Simulation summary

| formula | symmetry | case | method | remark | result | lab value |
|---|---|---|---|---|---|---|
| zinc-blende aluminium arsenide | F-43m | (001) plane strained biaxially by +1.5%, remaining dimensions unchanged | PBE | - | average nearest-neighbour interatomic distance 2.507 Å; minimum first-shell distance around As 2.507 Å; maximum first-shell bond length around arsenic 2.507 Å | - |
| Sn2SSe | P21/m | - | PBEsol | - | mass per unit volume 5.878 g cm⁻³; average nearest-neighbour interatomic distance 2.672 Å | - |
| Hf4NbN5 | Immm | - | PBEsol | - | mass per unit volume 13.05 g cm⁻³; average nearest-neighbour interatomic distance 2.219 Å; lattice parameter a 3.156 Å; length of lattice vector b 4.475 Å; c-axis lattice parameter 15.80 Å; average nearest-neighbor distance at the 6-coordinate Hf site 2.233 Å | - |
| Pb3C2Ge | C2221 | - | MACE-MPA-0 (machine-learned potential) | - | formation enthalpy 1.09 eV atom⁻¹ | - |
| Li8PbO6 | R-3 | -0.8% uniaxial strain along [0001] | PBE | - | average electron effective mass 0.70 m₀ | - |
| calcite-type nickelous carbonate | - | -1% strain applied along the [11-20] axis | PBEsol | - | magnetic moment per atom 0.00 μB per atom | - |
| ordered BaZr0.5Ti0.5O3 | Fm-3m | -3.6% strain applied along the [001] axis | HSE06 | - | theoretical minimum vertical band gap 3.843 eV | - |
| klockmannite cupric selenide | - | - | PET-MAD-S 1.6 (machine-learned potential) | - | V/N 19.9 Å3/atom | volume 19.31 Å³/atom (diffraction) |
| W4S5Se3 | P1 | - | PBE+D3(BJ) | - | relative energy vs. the Cm ordering with 45% heteroatomic pairs -1.897 meV per atom | - |
| VSeTe | P-3m1 | P-3m1 chemical order, 25% hetero-pairs | r²SCAN | doubtful: it includes the strain energy of another functional's geometry | relative energy vs. the P-6m2 ordering with 30% heteroatomic pairs -30.72 meV per atom | - |
| TaPtSe4 | P2/m | - | optB88-vdW | - | near-Fermi-level density of states (DOS, window half-width ≈ 0.2 eV) 0.556 states/eV per atom | - |
| PbSi | I-4m2 | - | PBE | - | mass per unit volume 7.924 g cm⁻³; average nearest-neighbour interatomic distance 2.907 Å; lattice parameter a 5.597 Å; c-axis lattice parameter 3.147 Å; average nearest-neighbor distance at the 6-coordinate Si site 2.987 Å | - |
| gamma-indium(II) selenide | R3m | under uniaxial strain of +2.25% in the [11-20] direction, other dimensions fixed | PBE+D3(BJ) | - | minimum optical phonon frequency ω_min at the Γ point (imaginary modes negative) 37.99 cm-1 | - |
| copper(II) aluminate spinel | - | - | PBE | - | modulus of rigidity (Hill average) 42.18 GPa; Hill-averaged Young's modulus 117.6 GPa; second-order elastic constant C11 210.7 GPa; second-order elastic constant C12 170.8 GPa; second-order elastic constant C44 69.22 GPa; largest on-site spin moment 0.632 Bohr magnetons | - |
| Cr3C2 (trichromium dicarbide) | Pnma | - | PBE | - | V/N 8.8 Å3/atom | volume 8.98 Å³/atom (diffraction) |
| Sn9Si3O16 | C222 | - | r²SCAN | - | formation enthalpy -1.83 eV atom⁻¹ | - |